Simulation summary

2H-carborundum by DFT (PBEsol) -> cell volume per atom 10 Å3/atom; vs experiment: volume 10.34 Å³/atom (diffraction)
LiFeAs2O7 (C2) by DFT (PBE) -> cell volume per atom 12 Å3/atom
Cd<sub>2</sub>Mg<sub>2</sub>SeTe<sub>3</sub> (Amm2), +1% uniaxial strain parallel to [001] by DFT (PBE) -> cell volume per atom 34 Å3/atom
alpha-chromium sesquioxide, under biaxial strain of +1% in the (11-20) plane by DFT (PBEsol) -> cell volume per atom 9 Å3/atom; vs experiment: unstrained Cr2O3 (R-3c): volume 9.62 Å³/atom (diffraction)
Ba<sub>2</sub>O<sub>6</sub>TeZn (Fm-3m), under biaxial strain of -1% in the (001) plane by PET-OMAD-S (machine-learned potential) -> cell volume per atom 14 Å3/atom
cubic germanium(II) telluride (Fm-3m) by DFT (PBEsol) -> cell volume per atom 26 Å3/atom; vs experiment: volume 27.27 Å³/atom (diffraction)
KMnP (P4/nmm), under biaxial strain of +1.5% in the (001) plane by PET-OMat-S (machine-learned potential) (remark: not the ground state) -> cell volume per atom 26 Å3/atom; vs experiment: unstrained KMnP (P4/nmm): volume 22.77 Å³/atom (diffraction)
Ni<sub>3</sub>Pd<sub>4</sub> (R-3m) by MEAM (force field) -> cell volume per atom 13 Å3/atom
FK<sub>3</sub>Te (Pm-3m) by PET-OMat-S (machine-learned potential) -> cell volume per atom 30 Å3/atom
stannic fluoride (I4/mmm) by DFT-LDA -> cell volume per atom 12 Å3/atom; vs experiment: volume 13.01 Å³/atom (diffraction)
MgZnSn2O6 (R3), +2% biaxial strain in the (0001) plane by PBE+D3 -> cell volume per atom 12 Å3/atom
Na<sub>2</sub>O<sub>4</sub>PbSn (P-6m2), 10 GPa by SevenNet-l3i5 (machine-learned potential) -> cell volume per atom 15 Å3/atom